Calculated properties

Compound, Symmetry, Case, Method, Result, experiment
rutile-type IrO₂, -, "Oᵢ (q = 0) center, 24-atom cell", GGA-PBEsol, DOS within ~0.4 eV of E_F 0.449 states/eV per atom, -
B1 InSe(110) surface, -, 4.2 Å film, PW91, electron work function 4.93 eV, "InSe (R3m): work function = 4.5 eV ((001) face, XPS secondary-electron cutoff)"
CsO3Cl, P21/m, "Se substituting for Cl, 12.5% Se", r²SCAN, lattice parameter along the a axis 5.202 Å; b lattice parameter 6.047 Å; unit-cell edge length c 7.312 Å; average bond length at the dopant site (3 nearest neighbors) 1.666 Å; relative variation of the volume per atom 0.706 %, -
rhombohedral Sb₂Se₃, -, "2D sheet, 2 layers", PBE+D3(BJ), cleaving energy 0.43 J/m^2, -